DFT results

[HSE06] CoSbS (Pmn21), lattice fixed to that of CoAsS (remark: doubtful): computed smallest direct gap = 1.228 eV [measured: unstrained CoSbS (Pbca): band gap = 0.62 eV (single crystal, 10 K, absorption edge in optical conductivity)]
[WC] ScNbO4 (Cmc21), (001)-plane biaxial strain: +2.4%: computed smallest direct gap = 2.880 eV [measured: unstrained ScNbO4 (monoclinic wolframite-type, P2/c): band gap = 4.8 eV (powder, UV-vis diffuse reflectance)]
[RS-DDH] SiSSe (C2/m), under 4 GPa: computed smallest direct gap = 3.777 eV
[HSE06] B2 RbI: computed smallest direct gap = 4.748 eV [measured: RbI (rocksalt, Fm-3m): band gap = 6.1 eV]